At the r2SCAN level, yttrium fluoroselenide (space group P4/nmm, tetragonal) (remark: without LO-TO splitting) shows a highest zone-center phonon frequency of 315 cm⁻¹.
At the PBEsol level, rocksalt barium selenide (space group Fm-3m, cubic) (remark: without LO-TO splitting) shows a highest zone-center phonon frequency of 107 cm⁻¹. Experimentally, it has a highest zone-centre phonon of 100 cm⁻¹ (infrared reflection TO mode).
According to PBEsol, AlZr2Au3 (space group P4/mmm, tetragonal) (remark: without LO-TO splitting) has a highest zone-center phonon frequency of 245 cm⁻¹.
At the SevenNet-l3i5 (machine-learned potential) level, Ga4PAsSb2 (space group P-4m2) (on the lattice of In4PAsSb2) (remark: without LO-TO splitting) shows a highest zone-center phonon frequency of 238 cm⁻¹.